Computed values

Experiment gives KOsF6 (R-3) a = 7.487, c = 7.487 Å (diffraction). At the DFT (r2SCAN) level, rhombohedral potassium hexafluoroosmate(V) [R-3, #148] shows a lattice constant a of 7.391 Å and a unit-cell parameter c of 7.327 Å.
At the DFT (r2SCAN) level, Sr2MgIr4Sb3 [P-4m2] shows a lattice constant a of 4.382 Å and a unit-cell parameter c of 11.15 Å.
At the hybrid DFT (HSE06) level, monoclinic CdGa2SnO6 [C2/c, #15] shows a lattice constant a of 10.80 Å, a b-axis lattice constant of 9.214 Å, a unit-cell parameter c of 6.004 Å, a density of 5.616 g/cm3, an average distance from each atom to its closest neighbor of 1.882 Å and a conventional unit cell angle β of 112.5 degrees.
Experiment gives PtSn2 (Fm-3m) a = 6.43 Å (fluorite type (C1), 298 K). At the DFT (r2SCAN) level, fluorite-type PtSn2 [Fm-3m, #225] shows a lattice constant a of 6.484 Å.
At the DFT (r2SCAN) level, orthorhombic TiRh5 [Cmmm, #65] shows a lattice constant a of 3.803 Å, a b-axis lattice constant of 11.50 Å, a unit-cell parameter c of 3.813 Å, a density of 11.20 g/cm3, an average distance from each atom to its closest neighbor of 2.682 Å and a min. internuclear distance of 2.678 Å.
At the DFT (r2SCAN) level, a tin-on-silicon substitution in orthorhombic CdZn3Si2O8 [Imm2, #44] (substituted fraction x = 1/4) shows a lattice constant a of 5.863 Å, a b-axis lattice constant of 5.973 Å, a unit-cell parameter c of 8.672 Å, a mean distance between the dopant and its 6 nearest neighbours of 2.062 Å and a relative variation of the volume per atom of 4.738 %.
At the DFT-PBEsol level, an yttrium-on-terbium substitution in cubic terbium dialuminide [Fd-3m, #227] (doped with 25% yttrium) shows a lattice constant a of 7.785 Å, a mean distance between the dopant and its 16 nearest neighbours of 3.268 Å and a relative variation of the volume per atom of 0.412 %.
According to DFT-PBEsol, a gold-on-nickel substitution (site 4 of 4) in tetragonal MnFe2Ni3 [P4/mmm, #123] (doped with 16.7% gold) has a lattice constant a of 2.575 Å, a unit-cell parameter c of 21.18 Å, a mean distance between the dopant and its 12 nearest neighbours of 2.729 Å and a relative variation of the volume per atom of 9.882 %.
According to DFT-PBEsol, tetragonal plutonium ditelluride [P4/nmm, #129] has a lattice constant a of 4.368 Å and a unit-cell parameter c of 8.703 Å.
At the DFT-PBEsol level, trigonal TlGeVCl6 [P312, #149] shows a lattice constant a of 6.518 Å and a unit-cell parameter c of 6.780 Å.
According to DFT-PBEsol, TaMn3 [P3m1] (remark: not the ground state; doubtful) has a lattice constant a of 4.695 Å and a unit-cell parameter c of 7.732 Å.
At the DFT (r2SCAN) level, a silver-on-copper substitution in monoclinic CoCu2Al4 [C2/m, #12] (substituted fraction x = 1/10) shows a lattice constant a of 8.400 Å, a b-axis lattice constant of 2.785 Å, a unit-cell parameter c of 8.028 Å, a mean distance between the dopant and its 12 nearest neighbours of 2.741 Å and a relative variation of the volume per atom of 1.403 %.
According to DFT (r2SCAN), orthorhombic Zr4N [Cmce, #64] has a lattice constant a of 6.466 Å, a b-axis lattice constant of 11.49 Å, a unit-cell parameter c of 5.257 Å, a density of 6.444 g/cm3, an average distance from each atom to its closest neighbor of 2.252 Å and a min. internuclear distance of 2.244 Å.
According to DFT (r2SCAN), Cd substituting for V in YVO4 [I41/amd] (1 in 6) has a lattice constant a of 7.190 Å, a unit-cell parameter c of 6.361 Å, a mean distance between the dopant and its 4 nearest neighbours of 2.015 Å and a relative variation of the volume per atom of 2.990 %.
According to DFT (r2SCAN), tetragonal Ti4FeZn [P4/mmm, #123] has a lattice constant a of 2.964 Å and a unit-cell parameter c of 10.28 Å.
At the DFT-PBEsol level, a gadolinium-on-barium substitution in rock salt baria (substituted fraction x = 1/16) shows a lattice constant a of 5.439 Å, a mean distance between the dopant and its 6 nearest neighbours of 2.398 Å and a relative variation of the volume per atom of -2.765 %.